Simulation summary

[DFT-r2SCAN] chalcopyrite AlCuTe2, -1.6% biaxial strain in the (001) plane (remark: without LO-TO splitting): top optical phonon = 329 cm⁻¹
[DFT-r2SCAN] Mn3V2Si in R-3m (remark: doubtful): density = 6.346 g/cm³, mean distance to the nearest neighbour = 2.503 Å, lattice constant a = 4.811 Å, lattice constant c = 11.55 Å, mean distance from the V site to its 16 nearest neighbours = 2.833 Å
[DFT-PBEsol] BiAgSrBa in F-43m, +4.5% biaxial strain in the (111) plane, other dimensions held: lowest optical phonon at the zone centre (negative if imaginary) = 36.53 cm⁻¹
[r²SCAN+D3(BJ)] Mg2SiO4 in P-3m1, +2.4% uniaxial strain along [1-100]: static permittivity = 7.7 [experiment: unstrained Mg2SiO4 (forsterite, Pnma): static permittivity = 6.2 (298 K)]
[DFT-PBEsol] Zn5Hg2S4Se3 in R3m (remark: without LO-TO splitting): top optical phonon = 326 cm⁻¹
[DFT-PBEsol] Ru2CaBGe2 in P4/mmm: theoretical band gap = 0.00 eV
[DFT-HSE06] OsScNaH6 in F-43m, at 8 GPa: theoretical smallest direct gap = 4.314 eV
[HSE06+D3(BJ)] ordered Hf0.5Zr0.5S2 in C2/m, -3% uniaxial strain along [010]: theoretical band gap = 1.40 eV
[r²SCAN+D3(BJ)] Nb6TiZr2 in Fmmm, at 6 GPa: volume = 17.9 Å³ per atom
[DFT-PBEsol] ZrNa2F6 in P-62m: energy of formation = -3.35 eV per atom
[DFT-HSE06] AuInPd2 in P4mm (remark: doubtful): mean Fermi velocity = 9.346 10⁵ m/s
[DFT-PBEsol] FeAsO4 in I41md: energy of formation = -1.30 eV per atom [experiment: FeAsO4 (P21/c): formation enthalpy = -899 kJ/mol (298.15 K, calorimetry)]